| Crystal | Symmetry | System | Method | Cell volume per atom [Å³/atom] | lab value |
|---|---|---|---|---|---|
| tricopper silicide | P-6m2 | - | PBEsol | 12 | - |
| Cl3HgK | Pm-3m | - | PET-OMAD-S (machine-learned potential) | 28 | - |
| MgZnO2 | P3m1 | +1.6% biaxial strain in the (0001) plane | PBE | 12 | - |
| GeS6SiSn | Cc | external pressure of 3 GPa | LDA | 21 | - |
| CdSe2Sn2Te | C2 | - | PET-OMat-S (machine-learned potential) | 28 | - |
| Fe3Rh | R-3m | - | MACE-MPA-0 (machine-learned potential) | 13 | - |
| Al3PAs2 | P3m1 | +1.5% biaxial strain in the (0001) plane | SevenNet-l3i5 (machine-learned potential) | 23 | - |
| iron | Im-3m | initial structure: Fmmm | LDA | 10 | volume 11.84 Å³/atom (diffraction) |